First-principles data

crystal	symmetry	system	functional	remark	result	experiment
MnCo7	Fm-3m	+2% biaxial strain parallel to (001)	LDA	doubtful	volume per atom 10.0 Å³/atom	-
palladium monosulfide	P6_3/mmc	-	LDA	-	volume per atom 15.4 Å³/atom	PdS (P42/m): volume 17.07 Å³/atom (diffraction)
Pt5SnP	P4/mmm	-	r2SCAN+rVV10	-	ΔH_f -0.42 eV atom⁻¹	-
MgAu2SiSe4	I-42m	-	PET-OMAD-S (machine-learned potential)	without LO-TO splitting	highest-frequency Γ mode without LO–TO splitting 381 cm-1	-
CoPtNi3Al5	I4mm	-	PBEsol	-	density of states N(E) averaged over approximately E_F ± 0.4 eV 0.505 states/eV per atom; energy relative to the P4mm ordering with 18% unlike pairs 5.803 meV per atom	-
BaEuAg2Cu2Ge4	C222	under uniaxial strain of +1% in the [001] direction	HISS	-	theoretical energy gap 0.00 eV	-
Ga5As2Sb3	I-4m2	-	HSE06	-	volume per atom 26.4 Å³/atom	-
CsRbNaAs	P6_3mc	at a pressure of 2 GPa	HSE06	-	volume per atom 34.4 Å³/atom	-
C10H8BrP3O2	P2_1/m	-	TASK	-	hole effective mass (harmonic mean over directions) 4.418 m₀	-
Ag3TlZrS4	P-43m	+0.5% biaxial strain parallel to (001)	HSE06	-	theoretical energy gap 2.87 eV	-
AgCu4In3	P3m1	-	MACE-MPA-0 (machine-learned potential)	-	lowest optical phonon frequency at Γ (imaginary shown as negative) 17.56 cm-1	-
W4Cr3	R-3m	-	r2SCAN	-	volume per atom 14.1 Å³/atom	-
Mn3PtN	P-4m2	-	HSE06	doubtful: it includes the strain energy of another functional's geometry	ΔH_f -0.42 eV atom⁻¹	-
Sc4AgNi2Mg	R-3m	-	PET-OMat-S (machine-learned potential)	without LO-TO splitting	highest-frequency Γ mode without LO–TO splitting 300 cm-1	-
dilithium oxide	Pnma	+1.5% biaxial strain parallel to (100)	AM05	-	effective mass of electrons 0.75 m₀	-
C2H8ClNOGe	P-1	-	r2SCAN+rVV10	-	ΔH_f -0.25 eV atom⁻¹	-
ZrIrAs	P4/nmm	-	r2SCAN	-	lattice parameter a 4.584 Å; c 5.732 Å; theoretical density 9.879 g cm⁻³; average nearest-neighbor distance ⟨d_NN⟩ 2.692 Å	-
Li2MnSiSe4	I-42m	+2.25% biaxial strain parallel to (001)	HSE06	-	volume per atom 23.7 Å³/atom	-
indium selenobromide	P6_3mc	-	LDA	doubtful: the cell is unstable against strain in DFT	isotropic shear modulus μ (Hill approximation) 11.43 GPa; Hill-averaged Young's modulus 30.14 GPa; C11 67.99 GPa; C12 37.45 GPa; C13 12.44 GPa; C33 27.29 GPa	-
CuNb2Sb3	P-4m2	-	HSE12	-	C33 260.3 GPa; C44 92.42 GPa; ν_H 0.243; isotropic aggregate V_P 5.349 km s⁻¹; shear sound speed (polycrystalline) 3.116 km s⁻¹; Debye temperature (elastic) 382.5 K	-
Ag4Ge2S4TeSe	Cm	-	PET-MAD-S 1.6 (machine-learned potential)	-	volume per atom 24.4 Å³/atom	-
MnFeCo3Ni3	Amm2	-	PBEsol	-	volume per atom 10.6 Å³/atom	-
Hf3NbC3N	Amm2	-	PET-MAD-S 1.6 (machine-learned potential)	without LO-TO splitting	highest-frequency Γ mode without LO–TO splitting 680 cm-1	-
UCuAs2	P4/nmm	-	PBEsol	-	bulk modulus B_0 115 GPa	-